Calculated properties

PBE run on tetragonal Sc2AlN3 [I4/mmm], neutral scandium vacancy defect (VSc), 30-atom cell (remark: doubtful: the moment doesn't fit the electron count, so bands are partly filled on this k-mesh) finished: calculated max. energy gap near EF = 0.877 eV, calculated energy gap between occupied and unoccupied states = 0.000 eV
HSE06@PBE run on monoclinic InGa2AlO6 [Cm], neutral gallium vacancy defect (VGa) (site 2 of 2), 30-atom cell finished: calculated max. energy gap near EF = 1.350 eV, calculated energy gap between occupied and unoccupied states = 0.588 eV, total spin magnetic moment of the cell = 3 Bohr magnetons, maximum atom-resolved spin moment = 0.457 Bohr magnetons
PBE+D3(BJ) run on tetragonal BN [I-4m2], silicon on the boron site (SiB), under -2% of biaxial strain in the (001) plane, 25% Si finished: calculated max. energy gap near EF = 3.097 eV, calculated energy gap between occupied and unoccupied states = 0.000 eV [expt.: undoped BN (hexagonal, P63/mmc): band gap 6.0 eV (direct)]
PBEsol0 run on orthorhombic Cs2S3 [Cmc21], arsenic on the sulfur site (AsS) (7-fold site), 16.7% As (remark: doubtful) finished: calculated max. energy gap near EF = 2.003 eV
PBE+U run on monoclinic Ca3MnO4 [C2/m], scandium on the calcium site (ScCa) (site 1 of 2), under +0.5% of biaxial strain in the (010) plane ({110} on the underlying cubic axes), 16.7% Sc (remark: doubtful: the moment doesn't fit the electron count, so bands are partly filled on this k-mesh) finished: calculated max. energy gap near EF = 2.181 eV, calculated energy gap between occupied and unoccupied states = 0.000 eV
r2SCAN0 run on rutile GeO2, titanium on the germanium site (TiGe), 1 in 8 finished: calculated max. energy gap near EF = 4.908 eV, calculated energy gap between occupied and unoccupied states = 4.908 eV [expt.: undoped GeO2 (rutile, P42/mnm): band gap 4.6 eV (single crystal, spectroscopic ellipsometry)]
LAK run on trigonal Al3PAs2 [P3m1] finished: calculated max. energy gap near EF = 2.111 eV, calculated energy gap between occupied and unoccupied states = 2.111 eV
PBEsol run on Bi2OS2, Sn substituting for Bi (4-fold site) in a sheet, 1 in 8 finished: calculated max. energy gap near EF = 0.269 eV, calculated energy gap between occupied and unoccupied states = 0.000 eV
PBEsol run on cubic SrTiO3, neutral interstitial oxygen (O_i), 40-atom cell finished: calculated max. energy gap near EF = 1.045 eV, calculated energy gap between occupied and unoccupied states = 1.045 eV [expt.: undoped SrTiO3 (perovskite, Pm-3m): band gap 3.25 eV (ellipsometry)]
HSE06 run on triclinic Mg3ZnSi4N8 [P1], neutral nitrogen vacancy defect (VN) (site 2 of 8), 32-atom cell finished: calculated max. energy gap near EF = 1.745 eV, calculated energy gap between occupied and unoccupied states = 1.022 eV, total spin magnetic moment of the cell = 1 Bohr magnetons, maximum atom-resolved spin moment = 0.075 Bohr magnetons
PW91 run on monoclinic Ge2SiN4 [Cc], neutral interstitial nitrogen (N_i), 28-atom cell finished: calculated max. energy gap near EF = 0.907 eV, calculated energy gap between occupied and unoccupied states = 0.275 eV
HSE06 run on Pt4SeS7, neutral platinum vacancy defect (VPt) (next to 6 S) in a sheet, 36-atom cell finished: calculated max. energy gap near EF = 1.485 eV, calculated energy gap between occupied and unoccupied states = 0.437 eV